| compound | space group | system | functional | remark | result | lab value |
|---|---|---|---|---|---|---|
| Ba2WO5 | Pnma | +1.5% biaxial strain in the (001) plane | DFT (PBEsol) | - | strain energy E_s 2.768 meV atom⁻¹; half-trace of the in-plane stress tensor (compression negative) 2.099 GPa | - |
| Y6FeSb2 | P-62m | - | DFT (PBEsol) | - | volume 25.9 Å³ per atom | volume = 26.85 Å³/atom (diffraction) |
| AgInSn | C2/m, #12 | -2% strain applied along the [001] axis | DFT (r2SCAN) | - | maximum first-shell bond length around silver 2.912 Å | - |
| Pb4HgTe5 | C2/m, #12 | - | MACE-MPA-0 (machine-learned potential) | - | volume 34.2 Å³ per atom | - |
| MnP-type MoAs | Pnma | - | CHGNet 0.3.0 (machine-learned potential) | - | volume 16.6 Å³ per atom | - |
| CdPbSeTe | P4/nmm | at 4 GPa | MACE-MPA-0 (machine-learned potential) | - | volume 28.0 Å³ per atom | - |
| Fe3Co2Pt6Ni | Amm2, #38 | - | DFT (r2SCAN) | - | average DOS within approximately ±0.4 eV of the Fermi level 0.688 states/eV per atom; spin polarization near the Fermi level -54.65 %; maximum site-projected spin moment 3.289 Bohr magnetons | - |
| PbCdSe2 | P63mc, #186 | - | GLLB-SC | doubtful | average electron effective mass 0.31 m_0 | - |
| TiMo3S6Te2 | P3m1 | -1.6% biaxial strain in the (0001) plane | HSE06+D3(BJ) | - | average DOS within approximately ±0.4 eV of the Fermi level 0.141 states/eV per atom | - |
| LiAgGa2Sn2Se8 | Imm2, #44 | - | hybrid DFT (HSE06) | - | E_form -0.55 eV/atom | - |
| C11H12FIN4O3 | P1, #1 | at 2 GPa | HSE06+D3(BJ) | - | calculated lowest direct bandgap 3.897 eV | - |
| AlNb2Mo | Fm-3m, #225 | - | DFT (PBEsol) | - | calculated VBM–CBM gap 0.00 eV | - |
| C22H32Te4 | P-1, #2 | - | rVV10 | - | E_form -0.05 eV/atom | - |
| AlNbO4 | P21212, #18 | - | optPBE-vdW | - | volume 10.4 Å³ per atom | - |
| Sr4Mg4SnPb3 | Pm, #6 | - | PET-OMAD-S (machine-learned potential) | - | volume 29.5 Å³ per atom | - |
| Fe2ZnAl | I4/mmm, #139 | opposite spins on successive (110) layers | hybrid DFT (HSE06) | - | average DOS within approximately ±0.4 eV of the Fermi level 0.461 states/eV per atom; spin polarization near the Fermi level 31.05 %; maximum site-projected spin moment 3.147 Bohr magnetons | - |
| Ta4Ir | I4/m, #87 | - | HISS | - | average DOS within approximately ±0.2 eV of the Fermi level 0.438 states/eV per atom | - |
| RaAgSCl | P4/nmm, #129 | - | rSCAN | - | volume 26.7 Å³ per atom | - |
| RbLiHgSe2 | I-4m2, #119 | - | hybrid DFT (HSE06) | - | calculated VBM–CBM gap 1.58 eV | - |
| AlB2 | P6/mmm, #191 | strained +3.6% in shear between [11-20] and [1-100] | DFT (r2SCAN) | - | average DOS within approximately ±0.2 eV of the Fermi level 0.116 states/eV per atom; strain energy E_s 8.778 meV atom⁻¹; shear stress σ_s 9.018 GPa | - |
| InSbTe3 | Cmc21, #36 | - | PET-MAD-S 1.6 (machine-learned potential) | doubtful: it includes the strain energy of another functional's geometry | E_form -0.27 eV/atom | - |
| LiMnAs | P4/nmm, #129 | - | DFT-LDA | not the ground state | magnetic moment per atom 0.87 Bohr magnetons per atom | - |
| Ti3HfNb2GeSi2 | Amm2 | - | DFT (PBEsol) | - | average DOS within approximately ±0.2 eV of the Fermi level 0.427 states/eV per atom | - |
| LiLuO2 | I41/amd, #141 | biaxially strained by +0.75% in the (110) plane | AM05 | - | average electron effective mass 0.42 m_0 | - |